Simulation summary

formula & space group & case & functional & remark & result & measured \\
\hline
BC8 C & - & (110) biaxial strain, ε = -2.4% & SCC-DFTB (tight binding) & - & hole mass (harmonic mean over directions) 0.631 m_e & C (diamond, Fd-3m): hole mass = 1.1 m_e (single crystal, 1e+16 carriers per cm³, 300 K, type IIb, p-type, optical) \\
delafossite InCuO$_2$ & - & - & r2SCAN meta-GGA & - & volume 13.8 Å³/atom & volume = 13.60 Å³/atom (diffraction) \\
CdHgS2 & P3m1 & - & GGA-PBEsol & - & volume 25.2 Å³/atom & - \\
Al$_4$Ni$_2$PtCo & No. 139 & (001) biaxial strain, ε = -0.5% & EAM (force field) & - & volume 13.4 Å³/atom & - \\
Ge$_2$SbGaTe$_5$ & No. 156 & (0001) biaxial strain, ε = +3% & rev-vdW-DF2 & doubtful & density of states within about 0.2 eV of the Fermi level 0.218 states/eV per atom & - \\
FeB$_2$ & No. 191 & under uniaxial strain of -1.2% in the [0001] direction & GGA-PBEsol & - & density of states within about 0.2 eV of the Fermi level 0.605 states/eV per atom; mean Fermi velocity 3.569 10⁵ m/s; spin polarisation near the Fermi level -38.90 %; largest spin moment on one atom 0.575 μB; energy relative to the unstrained cell 0.635 meV/atom; uniaxial stress, positive in tension -2.639 GPa & - \\
SnZnP$_2$ & No. 39 & - & DFT-LDA & - & volume 21.8 Å³/atom & - \\
Ba2YMn4O8 & Cmmm & - & PBE+U & - & formation energy -2.54 eV/atom & - \\
antiperovskite InSc$_3$N & - & (001) biaxial strain, ε = -1.5% & GGA-PBEsol & without LO-TO splitting & highest zone-center phonon frequency 528 cm-1 & - \\
TiPbN$_2$ & No. 187 & - & r2SCAN meta-GGA & - & volume 15.1 Å³/atom & - \\
Al$_5$W & No. 182 & - & PET-MAD-S 1.6 (machine-learned potential) & - & volume 15.1 Å³/atom & - \\
ordered PtSSe$_{0.5}$Te$_{0.5}$ & No. 8 & uniaxial ε_[100] = -3%, ε$_⊥$ = 0 & PET-OMat-S (machine-learned potential) & doubtful: it relaxed to a cell whose proportions differ from the given one's by over 8% & energy relative to the unstrained cell 2.614 meV/atom; uniaxial stress, positive in tension -1.315 GPa & - \\
GeSiP$_2$O & No. 9 & - & r2SCAN meta-GGA & doubtful: it includes the strain energy of another functional's geometry & formation energy -0.64 eV/atom & - \\
MgAl2S2Se2 & I41md & +2.4% biaxial strain in the (001) plane & DFT-LDA & - & calculated band gap 1.43 eV & - \\
NbAlPbLaO$_6$ & No. 129 & - & MACE-MPA-0 (machine-learned potential) & - & volume 12.6 Å³/atom & - \\
SnCdN$_2$ & No. 156 & lattice parameters set to ZnSnN$_2$ values & GGA-PBE & - & density of states within about 0.2 eV of the Fermi level 0.153 states/eV per atom; mean Fermi velocity 1.902 10⁵ m/s & - \\
ordered Cd$_{0.5}$Zn$_{0.5}$S & No. 156 & - & GW (G₀W₀@PBE) & - & calculated band gap 2.42 eV & - \\
FeSi-type OsSi & - & (111) biaxial strain, ε = -1% & B3LYP & - & calculated smallest direct gap 1.548 eV & unstrained OsSi (cubic FeSi type, P213): band gap = 0.34 eV (300 K) \\
Cu$_6$PtAg & No. 187 & - & GGA-PBEsol & - & density of states within about 0.2 eV of the Fermi level 0.299 states/eV per atom & - \\
low cristobalite (SiO$_2$) & - & pressurized to 2.5 GPa & DFT-LDA & - & hole mass (harmonic mean over directions) 2.012 m_e & - \\
BaAl2ZrO6 & I-42m & - & revTPSS & - & hole mass (harmonic mean over directions) 0.953 m_e & - \\
ordered InSe$_{0.75}$S$_{0.25}$ & No. 156 & under uniaxial strain of -0.5% in the [1$\bar{1}$00] direction & MACE-MPA-0+D3(BJ) (machine-learned potential) & - & volume 29.4 Å³/atom & - \\
Mg3FeSi2O8 & Pmc21 & - & r2SCAN meta-GGA & - & calculated band gap 1.17 eV & - \\
TiZrPbSrO$_6$ & No. 216 & - & GGA-PBE & doubtful & hole mass (harmonic mean over directions) 1.508 m_e & - \\
Ni$_3$Pd$_2$Co & No. 5 & - & EAM (force field) & - & bulk modulus 148 GPa & - \\
zinc-blende CdTe & F-43m & - & GGA-PBE & - & shear modulus (Hill average) 13.35 GPa; Young's modulus (Hill average) 35.57 GPa; elastic constant C11 46.35 GPa; elastic constant C12 29.93 GPa; elastic constant C44 18.48 GPa & shear modulus = 14.2 GPa, Young's modulus = 37.3 GPa, C11 = 53.3 GPa (cubic, single crystal, 300 K, ultrasonic or resonance frequency), C12 = 36.8 GPa (298 K), C44 = 20.4 GPa (cubic) \\
Ta2NbN3 & Cm & - & GGA-PBEsol & - & density of states within about 0.2 eV of the Fermi level 0.056 states/eV per atom & - \\
MnRb$_4$O$_3$ & No. 2 & - & PBE+U & - & net magnetic moment 0.00 μB/atom & - \\
Nb$_2$TaTiN$_4$ & No. 156 & (0001) biaxial strain, ε = -1.5% & r2SCAN meta-GGA & - & strain normal to the (0001) plane 0.707 % & - \\
chalcopyrite GaCuTe$_2$ & - & (001) biaxial strain, ε = -1.6% & PW91 & - & calculated smallest direct gap 0.150 eV & GaCuTe2 (I-42d): band gap = 1.24 eV (300 K, p-type) \\
Ga6AlP2As5 & R3m & +1% uniaxial strain along [0001] & GFN1-xTB (tight binding) & - & volume 23.4 Å³/atom & - \\
In2ScAlN4 & Cm & - & RPBE & - & mean electron effective mass 0.18 m_e & - \\